Calculated properties

With GGA-PBEsol, we obtain for V$_{5}$Ni (space group #194) (on the lattice of Ta5Ni) a mean nearest-neighbour (NN) spacing of 2.679 Å and an average V-site bond length (first coordination sphere) of 2.967 Å.
Calculations on Pb$_{3}$CdSSe$_{3}$ (space group #99) (+1% biaxial strain in the (001) plane) with GGA-PBEsol yield a total energy per atom referenced to zero strain of 2.094 meV atom⁻¹ and an average in-plane stress (σ$_{xx}$ + σ$_{yy}$)/2 (tensile > 0) of 1.372 GPa.
With PBEsol+DMFT, we obtain for Pt5NiPd4 (space group P4/mmm) a largest screened d-shell local moment in the paramagnetic phase of 0.340 μ_B, a maximum instantaneous local moment of a d shell of 1.074 μ_B and a mass enhancement m*/m of 1.192.
With r²SCAN-L, we obtain for NiAl (space group R-3m) (remark: doubtful: it includes the strain energy of another functional's geometry) a formation energy of -0.4 eV/atom. In experiments on NiAl (Pm-3m), the formation enthalpy is -0.623 eV per atom (give or take 0.041, by oxide melt solution calorimetry).
With PET-OMat-S (machine-learned potential), we obtain for CdZn$_{4}$S$_{2}$Se$_{3}$ (space group #44) an isotropic shear modulus μ (Hill approximation) of 25.98 GPa, a Hill-averaged Young's modulus of 67.71 GPa, a Hill-averaged Poisson ratio of 0.303, a polycrystalline longitudinal elastic wave velocity v$_{l}$ of 4.377 km s⁻¹, a transverse sound velocity v$_{t}$ of the polycrystalline aggregate of 2.327 km s⁻¹ and a θ$_{D}$ from the mean sound velocity of 270.8 K.
Calculations on KNaZnCdSbAs (space group #156) with evGW@r²SCAN yield a computed direct gap E$_{g}$,dir of 0.907 eV and a median optical transition energy E$_{med}$ of 3.691 eV.
Calculations on Fe$_{5}$Ni$_{4}$Si$_{3}$ (space group #44) with HISS yield a volume of 11 Å^3/atom.
Calculations on Ruddlesden–Popper Ba$_{3}$Hf$_{2}$S$_{7}$ (space group #139) (+1.2% shear strain between [110] and [001]) with B3LYP yield a computed direct gap E$_{g}$,dir of 2.225 eV.
With GGA-PBEsol, we obtain for Mg$_{6}$STe$_{5}$ (space group #156) an index of refraction at 193 nm of 1.715, an extinction coefficient at 193 nm of 2.193 and a directionally averaged long-wavelength refractive index of 2.331.
With SevenNet-0 (machine-learned potential), we obtain for Zr$_{2}$CoSi$_{2}$ (space group #12) (-1.5% uniaxial strain along [001]) a volume of 16 Å^3/atom.
Calculations on C4H10N12O8 (space group C2/c) with r²SCAN+D4 (remark: doubtful: the k-points may have missed a band edge, or a crossing of bands) yield a hole effective mass (harmonic mean over directions) of 2.447 m₀.
With r2SCAN meta-GGA, we obtain for Cu2WO5 (space group C2/m) a volume of 14 Å^3/atom.